| Formula | Space group | Case | measured | Functional | Remark | Result |
|---|---|---|---|---|---|---|
| As2CuY(100) | I4/mmm, #139 | 5.8 Å film | - | GGA-PBEsol | - | surface formation energy 1.39 J m-2 |
| MgO3Sn2 | Pmmn, #59 | neutral O vacancy (2-fold site), 24-atom cell | - | sX-LDA | - | calculated maximum bandgap in the neighbourhood of the Fermi energy 0.492 eV; calculated energy gap between occupied and unoccupied states 0.000 eV; total spin magnetic moment of the cell 0.000 Bohr magnetons; maximum spin magnetic moment on a single atom 0.000 Bohr magnetons |
| AlC2Zr3 MAX phase | - | N-for-C substitution, 1 in 16 | - | GGA-PBEsol | - | ΔE_sub -2.19 eV |
| In3Na4RhSe8 | R-3m, #166 | - | - | rev-vdW-DF2 | doubtful: it includes the strain energy of another functional's geometry | enthalpy of formation -0.77 eV/atom |
| ScZr2Zn5 | I4/mmm | (100) surface, 4.4 Å film | - | r²SCAN | - | vacuum work function 4.00 eV |
| Al8Mn5 | R3m, #160 | - | a = 12.63, c = 7.933 Å (powder diffraction) | GGA-PBEsol | - | unit cell dimension a 12.47 Å; unit cell dimension c 7.608 Å |
| Tl2HfSe3 | P21/m | (010) surface, 7.9 Å film | - | HISS | - | calculated VBM–CBM gap 2.85 eV |
| Bi2Hf3Pd3Sb | P-6, #174 | - | - | GGA-PBEsol | - | enthalpy of formation -0.37 eV/atom |
| Ag3As8Ba4Cu4Li | I-42m, #121 | - | - | GGA-PBEsol | - | bulk elastic modulus 73 GPa |
| PtV4(10-11) | R-3m, #166 | 10.5 Å film | - | MEAM (force field) | - | surface formation energy 2.84 J m-2 |
| AgEuFSe | P4/nmm, #129 | - | - | HSE | doubtful: it includes the strain energy of another functional's geometry | enthalpy of formation -2.13 eV/atom |
| AuNiPdTi(100) | I-4m2, #119 | 5.8 Å film | - | GGA-PBEsol | - | density of states within about 0.2 eV of the Fermi energy 0.985 states/eV per atom |
| Mg2SiGeP2As2 | C2 | - | - | HSE | - | enthalpy of formation -0.41 eV/atom |
| Ta7W5 | Cmmm, #65 | neutral Ta vacancy (next to 7 Ta and 7 W), 24-atom cell, W-rich | - | PET-OMat-S (machine-learned potential) | - | formation enthalpy 3.85 eV |
| AlGeTe3 | - | Bi-for-Ge substitution in a sheet, 1 in 4 | - | HSE | - | vacuum work function 5.47 eV |
| ZrTi3Pd12 | P-3m1 | - | - | rev-vdW-DF2 | doubtful: it includes the strain energy of another functional's geometry | mixing energy relative to TiPd3 and ZrPd3 in the P63/mmc structure 7.751 meV/atom |